| crystal | space group | system | theory | remark | result | measured |
|---|---|---|---|---|---|---|
| tetragonal CdSn3O4 | No. 99 | - | rev-vdW-DF2 | - | theoretical electronic band gap 0.44 eV | - |
| trigonal SiGe7 | No. 156 | -4.5% uniaxial strain along [0001] | GFN1-xTB (tight binding) | - | lowest zone-center optical phonon frequency (negative if imaginary) 40.38 cm-1 | - |
| orthorhombic SiGe | No. 44 | on the lattice of SiSn | GGA-PBE | - | ⟨d_NN⟩ 2.575 Å; mean bond length between the Ge site and its 4 nearest neighbours 2.651 Å | - |
| ceria (CeO2) | No. 225 | -1% biaxial strain in the (111) plane | GGA-PBEsol | - | atomic volume 13.0 Å^3/atom | unstrained CeO2 (Fm-3m): volume = 13.20 Å³/atom (diffraction) |
| fluorite ThO2 | - | +1% biaxial strain in the (001) plane | PBEsol+D3(BJ)-ATM | - | static dielectric constant ε_0 20.2 | unstrained ThO2 (Fm-3m): static permittivity = 18.9 (low-frequency dielectric measurement) |
| hexagonal WSi2 | No. 180 | - | GGA-PBEsol | - | c44 144.3 GPa; isotropic Poisson ratio (VRH) 0.227; polycrystalline longitudinal elastic wave velocity v_l 6.689 km s⁻¹; polycrystalline transverse sound velocity 3.978 km s⁻¹; Debye temperature from elastic constants 552.6 K | WSi2 (I4/mmm): Poisson's ratio = 0.15 (single crystal, ultrasonic pulse echo at room temperature), Debye temperature = 625 K (single crystal, from elastic constants, from pulse-echo elastic constants at room temperature) |
| rhombohedral AuGaSeTe | No. 160 | - | SevenNet-0 (machine-learned potential) | - | c44 5.44 GPa; isotropic Poisson ratio (VRH) 0.408; polycrystalline longitudinal elastic wave velocity v_l 2.862 km s⁻¹; polycrystalline transverse sound velocity 1.130 km s⁻¹; Debye temperature from elastic constants 124.5 K | - |
| Sb2S3 | - | two-dimensional (2D) nanosheet, +4.8% uniaxial strain along a shortest lattice vector, other dimensions held | HSE06@PBE | - | theoretical direct band gap 1.338 eV | - |
| orthorhombic AuO2 | No. 69 | +3% biaxial strain in the (001) plane | DFT-LDA | - | atomic volume 14.5 Å^3/atom | - |
| trigonal CaGaGeH | No. 156 | +2% biaxial strain in the (0001) plane | DFT-LDA | - | atomic volume 16.9 Å^3/atom | unstrained CaGaGeH (P3m1): volume = 17.90 Å³/atom (diffraction) |
| GeSb2SeTe3 | - | sheet, -1% uniaxial strain along a shortest lattice vector | SevenNet-0 (machine-learned potential) | - | strain energy 0.336 meV/atom; uniaxial stress (tension positive) -0.494 N/m | - |
| monoclinic Sr2SeSO2 | No. 8 | - | GGA-PBEsol | doubtful: the cells may differ in a second way, such as a distortion that only some of them made, so their differences needn't come from the stated change | atomic volume 21.1 Å^3/atom | - |
| antiperovskite Sc3InN | Pm-3m | - | GGA-PBE | without LO-TO splitting | highest Γ-point phonon frequency 456 cm-1 | - |
| tetragonal Ru2Co2PtAl5 | No. 99 | - | MACE-MPA-0 (machine-learned potential) | - | c44 107.3 GPa; isotropic Poisson ratio (VRH) 0.280; polycrystalline longitudinal elastic wave velocity v_l 6.267 km s⁻¹; polycrystalline transverse sound velocity 3.467 km s⁻¹; Debye temperature from elastic constants 488.9 K | - |
| Sc2As2SeS3Te2 | - | two-dimensional (2D) nanosheet, on the lattice of Sc2Sb2SeS3Te2 | HSE06 hybrid DFT | doubtful | ionization energy 6.56 eV | - |
| trigonal CuCdO2 | No. 156 | - | MACE-MPA-0 (machine-learned potential) | - | ΔE_f -0.76 eV atom⁻¹ | - |